First-principles data

With PBEsol, we obtain for KNaBi₂Hf₄O₁₂ in Pmm2 (-0.5% biaxial strain in the (100) plane) a lattice constant a of 5.753 Å, a lattice constant b of 8.167 Å, a lattice constant c of 5.860 Å, a density of 8.359 g/cm³, a mean distance to the nearest neighbour of 2.098 Å and a shortest distance from O to its first shell of neighbours of 1.995 Å.
With LDA, we obtain for InAl₂P₂As in P3m1 a bulk modulus of 77 GPa.
With HSE06@PBE, we obtain for B₃N₂P in Imm2 (+1.5% shear strain between [001] and [100]) a calculated smallest direct gap of 1.663 eV.
Calculations on GeSi₂O₆ in C2 (+1% biaxial strain in the (001) plane) with PBE yield a lattice constant a of 8.895 Å, a lattice constant b of 5.055 Å, a lattice constant c of 5.554 Å, a density of 2.990 g/cm³, a mean distance to the nearest neighbour of 1.645 Å and a shortest distance from Ge to its first shell of neighbours of 1.753 Å.
With PBEsol, we obtain for ZnTeO4 in F-43m a lowest optical phonon at the zone centre (negative if imaginary) of -118.4 cm⁻¹, a mean electronic relative permittivity of 2.854, a long-wavelength refractive index (mean over directions) of 1.689 and a birefringence (extraordinary less ordinary index) of 0.000.
With MACE-MPA-0 (machine-learned potential), we obtain for PtNiGeSi in Pmn21 (+1.5% biaxial strain in the (100) plane) a volume of 14.8 Å³ per atom.
With r2SCAN, we obtain for CdZnSeTe in P3m1 (+2.4% uniaxial strain along [11-20]) a volume of 29.0 Å³ per atom.
Calculations on InGaAlP₃ in P3m1 with PET-OMat-S (machine-learned potential) yield a volume of 22.6 Å³ per atom.
With SevenNet-0 (machine-learned potential), we obtain for ordered Sn₀.₁Ge₀.₈Si₀.₁ in Cm a lowest optical phonon at the zone centre (negative if imaginary) of 43.71 cm⁻¹.
Calculations on Si₇C₃ in Imm2 (at 8 GPa) with PBEsol yield a longest distance from C to its first shell of neighbours of 1.928 Å and a change in volume of -5.577 %.
Calculations on SnSi₅C₃Ge₃ in P3m1 with PBE (remark: doubtful: it includes the strain energy of another functional's geometry) yield a formation energy of 0.37 eV per atom.
Calculations on zirconium germanate (ZrGeO₄) in P2/c with PBE yield a density of 4.963 g/cm³, a mean distance to the nearest neighbour of 1.932 Å, a lattice constant a of 5.477 Å, a lattice constant b of 5.502 Å, a lattice constant c of 5.734 Å and a β of the conventional cell of 118.1 °.
As measured, ThFe2 (I4/mmm) has a volume of 26.69 Å³/atom (diffraction). Calculations on ThFe₂ in Fd3̄m with r2SCAN (remark: doubtful) yield a volume of 17.4 Å³ per atom.
Calculations on TiSiC₂ in P3m1 (-1% uniaxial strain along [0001]) with PBE yield a lowest optical phonon at the zone centre (negative if imaginary) of 99.51 cm⁻¹, a mean electronic relative permittivity of 12.54 and a long-wavelength refractive index (mean over directions) of 3.541.
Calculations on a 2D form of WZrSe₄ with vdW-DF-C09 yield a density of states within about 0.2 eV of the Fermi level of 0.503 states/eV per atom.
Calculations on GeSi₂N₄ in Pm (-1% biaxial strain in the (001) plane) with PBE yield an electron effective mass of 0.40 electron masses.